Benchmark for RuSi4P4 (P1)

Band gap
- experiment: 1.9 eV (powder, diffuse reflectance)
- calculated, evGW0: 1.94 eV
- calculated, r2SCAN+rVV10: 1.65 eV
- calculated, rSCAN: 1.66 eV
- calculated, SOGGA11: 1.29 eV
- calculated, DFT (r2SCAN): 1.66 eV
- calculated, DFT (PBEsol): 1.34 eV
- calculated, an optimally tuned hybrid with spin-orbit coupling: 1.84 eV
- calculated, PBEsol+DMFT: 1.50 eV
- calculated, HSE06, with r2SCAN's spin-orbit correction: 2.21 eV
- calculated, BLYP: 1.44 eV
- calculated, GW (G₀W₀@r2SCAN): 1.96 eV
- calculated, Hartree-Fock: 7.87 eV
- calculated, rev-vdW-DF2: 1.42 eV
- calculated, hybrid DFT (HSE06): 2.23 eV